Calculated properties

DFT-PBE gives anatase-type stannic oxide a volume of 14 Å^3/atom. Measurements on SnO2 (P42/mnm) find a volume of 11.92 Å³/atom (diffraction).

hybrid DFT (HSE06) predicts that monoclinic FeRuTe4 (space group P2/m, #10) (+2% uniaxial strain along [010], other dimensions held) has a computed E_g of 1.1 eV.

PET-MAD-S 1.6+D3(BJ) (machine-learned potential) predicts that trigonal WSSe (space group P-3m1, #164) (-1.2% uniaxial strain along [1-100]) has a lowest zone-center optical phonon frequency (negative if imaginary) of 17.50 cm⁻¹.

PET-OMat-S (machine-learned potential) predicts that hexagonal WTaS4 (space group P-6m2, #187) (remark: doubtful: it includes the strain energy of another functional's geometry) has an enthalpy of formation of -0.9 eV/atom.

HSE06@PBE predicts that monoclinic Zn2GeSiN4 (space group P21, #4) (-3% uniaxial strain along [100]) has a computed E_g of 3.9 eV.

PET-MAD-S 1.6+D3(BJ) (machine-learned potential) gives ZrTiO4 (space group C2/m) (-0.5% biaxial strain in the (001) plane) a volume of 13 Å^3/atom.

DFT-PBEsol gives cubic PdCd (space group Pm-3m, #221) a volume of 17 Å^3/atom. As measured, PdCd (P4/mmm) has a volume of 16.64 Å³/atom (diffraction).

DFT-PBE gives hexagonal InAg2 (space group P63/mmc, #194) (on the lattice of Cu2In) a near-Fermi-level density of states (DOS, window half-width ≈ 0.2 eV) of 0.171 states/eV per atom.

DFT-PBEsol gives Ti2NbTaSi4 (space group Pmmm) (+1.6% biaxial strain in the (010) plane, other dimensions held) a near-Fermi-level density of states (DOS, window half-width ≈ 0.2 eV) of 0.561 states/eV per atom.

DFT-PBE gives Na4AgCl5 (space group Immm) a volume of 23 Å^3/atom.

DFT-PBEsol predicts that orthorhombic VMnO4 (space group Cmmm, #65) has a volume of 9 Å^3/atom.

MACE-MPA-0 (machine-learned potential) gives orthorhombic AlCuIr (space group Pmmm, #47) a lowest zone-center optical phonon frequency (negative if imaginary) of -108.7 cm⁻¹.

DFT-PBE gives C54-titanium disilicide (+0.5% biaxial strain in the (001) plane) a near-Fermi-level density of states (DOS, window half-width ≈ 0.2 eV) of 0.372 states/eV per atom, an energy relative to the unstrained structure of 0.461 meV per atom and an average in-plane stress (tensile positive) of 1.598 GPa.

DFT-PBE predicts that TaMoN2 (space group P-6) has a volume of 11 Å^3/atom.

GW (G0W0 from PBEsol) gives monoclinic SnGeSeTe (space group Pm, #6) a computed E_g of 0.7 eV.

vdW-DF-cx predicts that Hf3Ti3N4 (space group R32) (remark: doubtful: it includes the strain energy of another functional's geometry) has an enthalpy of formation of -1.8 eV/atom.

PBE+D3 predicts that hexagonal BeNaAs (space group P63/mmc, #194) (started as P63/mmc) has a computed E_g of 1.3 eV.

DFT-PBEsol gives α-Zn3P2 (space group P42/nmc) a computed E_g of 0.2 eV. In the lab, it shows a band gap of 1.5 eV (tetragonal, direct).

DFT-PBEsol predicts that 2H-copper(I) aluminate (space group P63/mmc, #194) (remark: without LO-TO splitting) has a top zone-centre optical mode of 843 cm⁻¹. In the lab, CuAlO2 (rhombohedral delafossite, R-3m) shows a highest zone-centre phonon of 767.2 cm⁻¹ (Raman spectroscopy).

GFN1-xTB (tight binding) predicts that monoclinic Mo2W2S3Se5 (space group Pm, #6) (-2.4% biaxial strain in the (001) plane) has an energy relative to the unstrained structure of 13.20 meV per atom and an average in-plane stress (tensile positive) of -4.941 GPa.

PET-OMat-S (machine-learned potential) predicts that C15 HfW2 (space group Fd-3m) (+3% uniaxial strain along [111], other dimensions held) has an energy relative to the unstrained structure of 16.65 meV per atom and a uniaxial stress (tension positive) of 9.464 GPa.

PET-MAD-S 1.6 (machine-learned potential) gives orthorhombic TiTa5C6 (space group Cmmm, #65) (-1.5% uniaxial strain along [100]) an energy relative to the unstrained structure of 4.800 meV per atom and a uniaxial stress (tension positive) of -9.626 GPa.

SCAN gives trigonal PbNbCSn (space group P3m1, #156) a near-Fermi-level density of states (DOS, window half-width ≈ 0.2 eV) of 0.617 states/eV per atom and a Fermi-surface average of v_F of 4.304 10⁵ m/s.

DFT-PBEsol predicts that Ga2Al2SbAs3 (space group Amm2) (+1.5% uniaxial strain along [010], other dimensions held) has an energy relative to the unstrained structure of 2.052 meV per atom and a uniaxial stress (tension positive) of 1.785 GPa.

DFT-PBEsol predicts that tetragonal GaIn2Sb3 (space group I-4m2, #119) (remark: doubtful) has a Voigt–Reuss–Hill shear modulus of 21.64 GPa, a VRH Young's modulus of 56.00 GPa, a C11 of 75.58 GPa, a C12 of 25.12 GPa, a C13 of 34.80 GPa and a C33 of 66.68 GPa.

PET-MAD-S 1.6 (machine-learned potential) gives tetragonal Pd2LaGe2 (space group I4/mmm, #139) (at 6 GPa) (remark: without LO-TO splitting) a top zone-centre optical mode of 241 cm⁻¹.

hybrid DFT (HSE06) gives trigonal Sn2K2AsSb (space group P3m1, #156) (+1% uniaxial strain along [1-100]) (remark: doubtful: the step to a band edge, which was taken from another method's bands, may not hold here) a computed smallest direct gap of 0.516 eV.

EAM (force field) predicts that CoNi3 (space group R-3m) (+3% biaxial strain in the (0001) plane) has a volume of 12 Å^3/atom.

DFT (r2SCAN) predicts that hcp Ag (space group P63/mmc) has a volume of 17 Å^3/atom. In experiments on it, the volume is 17.81 Å³/atom (diffraction).

DFT-PBEsol gives hexagonal silicon (space group P63/mmc, #194) a volume of 14 Å^3/atom. Experiment gives Si (Fd-3m) a volume of 20.02 Å³/atom (diffraction).

PBEsol+U predicts that tetragonal TiWO4 (space group I-4m2, #119) (+3% biaxial strain in the (001) plane) has a near-Fermi-level density of states (DOS, window half-width ≈ 0.2 eV) of 0.408 states/eV per atom.

rev-vdW-DF2 gives Ti3VO6 (space group R3) a highest spin magnetic moment among all atomic sites of 1.640 μB.